Computed values

MgTaIrZn (F-43m) | MACE-MPA-0 (machine-learned potential) | volume: 15.9 Å³/atom
MgAgCl3 (P-31m) | r²SCAN | volume: 23.0 Å³/atom
zirconium rhodium arsenide ZrRhAs (Pnma) | r²SCAN | volume: 16.5 Å³/atom
MgNbCo2 (Fm-3m) | GGA-PBEsol | volume: 13.3 Å³/atom
Mn-Ni-Sn compound MnNiSn4 (I422) | MACE-MPA-0 (machine-learned potential) | volume: 20.0 Å³/atom
Ti-Nb-Mo compound TiNbMo4 (Cmmm) | GGA-PBEsol | volume: 15.6 Å³/atom
Ba-Sr-Zn-Ga compound Ba2SrZn2Ga2 (R-3m) | GGA-PBEsol | volume: 32.1 Å³/atom
β-WB (Cmcm) | r²SCAN+rVV10 | volume: 10.3 Å³/atom; vs experiment: WB (I41/amd): volume 10.27 Å³/atom (diffraction)
Be2Zn2TeS3 (Cm) | PET-MAD-S 1.6 (machine-learned potential) | volume: 18.9 Å³/atom
Sc2Pd8Zn2InGa3 (Immm) | MACE-MPA-0 (machine-learned potential) (remark: doubtful: it relaxed to a cell whose proportions differ from the given one's by over 8%) | volume: 15.9 Å³/atom
Sn4K2Se5S3 (P1) | PET-MAD-S 1.6 (machine-learned potential) | volume: 32.0 Å³/atom
Ga2S2Se (I41md) | r²SCAN | volume: 24.9 Å³/atom
Sc-Rh compound Sc3Rh (Pnma) | r²SCAN | volume: 21.3 Å³/atom
gold tin germanide Au3Sn2Ge2 (C2/m) | PET-OMat-S (machine-learned potential) | volume: 22.4 Å³/atom
Ir-Pt-Ni-Al compound Ir2PtNiAl4 (P4mm) | r²SCAN+rVV10 | volume: 13.2 Å³/atom
Co (P6/mmm) | MACE-MPA-0 (machine-learned potential) | volume: 11.2 Å³/atom; vs experiment: Co (Fm-3m): volume 11.17 Å³/atom (diffraction)